According to PBEsol, marcasite-type RuAs2 (Pnnm) has a Debye temperature from elastic constants of 478.7 K.
According to PBEsol, Y2HfGeO7 (No. 8) has a Debye temperature from elastic constants of 363.6 K.
At the PBE level, TiSiC2 (No. 186) shows a Debye temperature from elastic constants of 688.3 K.
At the LDA level, HfWN2 (P-6m2) shows a Debye temperature from elastic constants of 570.8 K.
At the PBE level, L10 PdZn shows a Debye temperature from elastic constants of 310.8 K.
According to PET-OMAD-S (machine-learned potential), Ge11Sn3 (No. 8) has a Debye temperature from elastic constants of 267.1 K.
According to r²SCAN, ordered Ga1.5Al0.5O3 (No. 146) has a Debye temperature from elastic constants of 698.4 K.
According to PBEsol, rock-salt CrN (remark: not the ground state) has a Debye temperature from elastic constants of 644.1 K.
At the r²SCAN+D4 level, CaMg2Sb2 (No. 164) (on the lattice of CaMg2Bi2) shows a Debye temperature from elastic constants of 284.4 K.
According to PET-OMAD-S+D3(BJ) (machine-learned potential), Ga3AlAs3Sb (No. 38) has a Debye temperature from elastic constants of 300.4 K.
According to PBEsol, wurtzite AlAs (No. 186) has a Debye temperature from elastic constants of 374.6 K. In the lab, AlAs (sphalerite, F-43m) shows a Debye temperature of 417 K.
According to SevenNet-0 (machine-learned potential), NaBiO3 (No. 12) has a Debye temperature from elastic constants of 268.6 K.
According to PBEsol, ZrGeN2 (P4/mmm) has a Debye temperature from elastic constants of 507.4 K.
At the PBEsol level, body-centered tetragonal In shows a Debye temperature from elastic constants of 88.30 K. Experiment gives it a Debye temperature of 112 K (compiled low-temperature limit).
According to PBEsol, MoSi2-type Zr2Pd has a Debye temperature from elastic constants of 312.4 K.
At the PBEsol level, Mg4SeTe3 (P-4m2) shows a Debye temperature from elastic constants of 193.5 K.
At the PBE level, GaBNP (No. 156) shows a Debye temperature from elastic constants of 743.6 K.
At the r²SCAN level, MnCo (No. 221) shows a Debye temperature from elastic constants of 544.2 K.
According to LDA, ordered Sn0.5Si0.5O2 (No. 7) has a Debye temperature from elastic constants of 339.2 K.
At the PBEsol level, HfO2 (No. 29) shows a Debye temperature from elastic constants of 489.7 K. In experiments on HfO2 (P21/c), the Debye temperature is 484 K (polycrystal, from elastic constants, from sonic-resonance elastic moduli).
At the LDA level, InGaNAs (No. 160) shows a Debye temperature from elastic constants of 323.1 K.
At the PBE level, wurtzite CdSe (No. 186) shows a Debye temperature from elastic constants of 180.4 K. In experiments on CdSe (P63mc), the Debye temperature is 180 K.
At the revPBE+D3(BJ) level, B3As2Sb (Imm2) (on the lattice of B3P2Sb) shows a Debye temperature from elastic constants of 644.2 K.
According to PBEsol, NiAg2Zn (No. 123) has a Debye temperature from elastic constants of 320.8 K.
At the optB88-vdW level, Zn (No. 69) shows a Debye temperature from elastic constants of 201.6 K. Experiment gives Zn (P63/mmc) a Debye temperature of 327 K (low-temperature value).
At the GFN1-xTB (tight binding) level, ZrSe2 (No. 14) shows a Debye temperature from elastic constants of 243.9 K.
According to PBE+D3(BJ), KSr2AsBr2 (No. 187) has a Debye temperature from elastic constants of 201.5 K.
According to PBEsol, Cd2ZnSeTe2 (No. 156) has a Debye temperature from elastic constants of 185.1 K.
At the r²SCAN level, InBP2 (No. 160) shows a Debye temperature from elastic constants of 436.0 K.
At the GFN1-xTB (tight binding) level, ordered Sn0.3Ge0.4Si0.3 (No. 8) shows a Debye temperature from elastic constants of 275.1 K.
According to PBEsol, BC2P (Pmm2) has a Debye temperature from elastic constants of 1435 K.
At the PBEsol level, Co (No. 225) shows a Debye temperature from elastic constants of 538.7 K. In experiments on Co (Fm-3m), the Debye temperature is 410 K (cubic).